| formula | symmetry | case | method | remark | result | measured |
|---|---|---|---|---|---|---|
| akimotoite (MgO₃Si) | - | +1.5% biaxial strain in the (0001) plane | rigid-ion Morse (force field) | without LO-TO splitting | highest phonon wavenumber at q = 0 (without LO–TO splitting) 904 cm^-1 | unstrained MgO3Si (R-3): highest zone-centre phonon 802 cm⁻¹ (powder, 293 K, Raman spectroscopy) |
| AgF₁₁PdV₂ | #2 | - | PBE+U | - | a-axis lattice constant 5.668 angstrom; cell parameter along the b axis 5.674 angstrom; cell length c 7.539 angstrom | - |
| SrCd2F6 | P-3m1 | - | GGA-PBEsol | - | GH 29.61 GPa; E_Hill 80.35 GPa; single-crystal elastic constant C11 126.7 GPa; single-crystal elastic constant C12 73.10 GPa; single-crystal elastic constant C13 77.55 GPa | - |
| GaInS₃ | #12 | +0.5% biaxial strain in the (001) plane | r²SCAN | doubtful | hole effective mass (harmonic mean over directions) 1.017 mₑ | - |
| zinc-blende CuCl | F-43m | - | GGA-PBEsol | - | atomic volume 18.6 A^3/atom | volume 19.90 Å³/atom (diffraction) |
| TiCo | Pm-3m | - | GGA-PBEsol | not the ground state; doubtful | electronic DOS in a window of about ±0.2 eV centered on the Fermi energy 1.066 states/eV per atom | - |
| EuGa₂S₂Se₂ | #6 | +3% biaxial strain in the (001) plane | GGA-PBE | - | largest Se–ligand distance in the first coordination shell 2.483 angstrom; εzz (z normal to the (001) plane) -1.378 % | - |
| BGaN₄Sc₂ | #6 | - | GGA-PBEsol | - | hole effective mass (harmonic mean over directions) 1.135 mₑ | - |